DFT results

At the DFT-r2SCAN level, monoclinic LaNb3O9 (space group C2, #5) shows a volume of 14.2 Å³ per atom. At the DFT-r2SCAN level, rhombohedral Ba2PrNbO6 (space group R-3, #148) shows a volume of 16.1 Å³ per atom. In experiments on Ba2PrNbO6 (P21/c), the volume is 15.77 Å³/atom (diffraction). According to r2SCAN+rVV10, rhombohedral BiAsSe3 (space group R3m, #160) has a volume of 26.0 Å³ per atom. According to r2SCAN+U, monoclinic Ti3NbO8 (space group C2/m, #12) has a volume of 10.9 Å³ per atom. At the DFT-r2SCAN level, tetragonal LiCoAs (space group P4/nmm, #129) shows a volume of 14.3 Å³ per atom. According to DFT-r2SCAN, hexagonal MnPdAs (space group P-62m, #189) has a volume of 16.1 Å³ per atom. According to DFT-r2SCAN, tetragonal Sr2SeO5 (space group I4mm, #107) has a volume of 14.8 Å³ per atom. According to DFT-r2SCAN, orthorhombic GeTe2F12 (space group Pnnm, #58) has a volume of 16.3 Å³ per atom. At the DFT-r2SCAN level, AgGaSiS4 (space group I-4) shows a volume of 22.1 Å³ per atom. According to DFT-r2SCAN, tetragonal ZnBe3O4 (space group I-42m, #121) has a volume of 7.9 Å³ per atom. At the DFT-r2SCAN level, BiV3O9 (space group C2221) shows a volume of 15.3 Å³ per atom. At the r2SCAN+rVV10 level, monoclinic Bi2WO4(TeO3)2 (space group C2/c, #15) shows a volume of 14.2 Å³ per atom. According to DFT-r2SCAN, β-CuSCN (space group P6_3mc, #186) has a volume of 17.0 Å³ per atom. In the lab, CuSCN (Pbca) shows a volume of 16.53 Å³/atom (diffraction). At the DFT-r2SCAN level, cubic Tl2Pt2O7 (space group Fd-3m, #227) shows a volume of 12.0 Å³ per atom. At the r2SCAN+rVV10 level, 1T'-TaTe2 (space group C2/m, #12) shows a volume of 26.7 Å³ per atom. Experiment gives it a volume of 26.32 Å³/atom (diffraction). According to r2SCAN+rVV10, tetragonal Ag2MgSnTe4 (space group I-42m, #121) has a volume of 33.1 Å³ per atom. At the r2SCAN+rVV10 level, monoclinic Y2Cl3 (space group C2/m, #12) shows a volume of 25.6 Å³ per atom. According to DFT-r2SCAN, SrBiO2Br (space group Cmcm) has a volume of 21.3 Å³ per atom. In the lab, it shows a volume of 20.88 Å³/atom (diffraction). According to r2SCAN+rVV10, trigonal BiGeTe3 (space group P-31m, #162) has a volume of 34.0 Å³ per atom. At the r2SCAN+rVV10 level, tetragonal Cd5TeS4 (space group I-4m2, #119) shows a volume of 26.8 Å³ per atom. According to DFT-r2SCAN, trigonal BiSnSbO6 (space group P-31c, #163) has a volume of 13.7 Å³ per atom. At the DFT-r2SCAN level, hexagonal MgNH (space group P6/m, #175) shows a volume of 11.8 Å³ per atom. Experimentally, it has a volume of 11.87 Å³/atom (300 K, diffraction). At the DFT-r2SCAN level, Sr4SnO6 (space group R-3c) shows a volume of 15.5 Å³ per atom. At the r2SCAN+U level, trigonal Cr2UO6 (space group P-31m, #162) shows a volume of 11.2 Å³ per atom. Measurements on Cr2UO6 (P-31m) find a volume of 11.07 Å³/atom (diffraction). According to DFT-r2SCAN, orthorhombic ZnSeO4 (space group Cmcm, #63) has a volume of 12.1 Å³ per atom. At the DFT-r2SCAN level, Nd3NiAlS7 (space group P63) shows a volume of 21.8 Å³ per atom. According to DFT-r2SCAN, monoclinic Ag2P2O7 (space group C2/c, #15) has a volume of 13.5 Å³ per atom. At the DFT-r2SCAN level, cubic Sn6SiO8 (space group F-43m, #216) shows a volume of 18.5 Å³ per atom. Experiment gives Sn6SiO8 (P63mc) a volume of 18.77 Å³/atom (diffraction). According to DFT-r2SCAN, Ba2YScO5 (space group Cmc21) has a volume of 16.6 Å³ per atom. According to DFT-r2SCAN, monoclinic Nb2O2(Se2O5)(SeO3)2 (space group Pc, #7) has a volume of 14.6 Å³ per atom. According to DFT-r2SCAN, orthorhombic Ta2O5 (space group Cmcm, #63) has a volume of 14.0 Å³ per atom. In the lab, Ta2O5 (Pmmm) shows a volume of 12.73 Å³/atom (diffraction). According to DFT-r2SCAN, Na2C2O4 (space group P21/c) has a volume of 11.6 Å³ per atom. Measurements on Na2C2O4 (P21/c) find a volume of 11.92 Å³/atom (295 K, diffraction).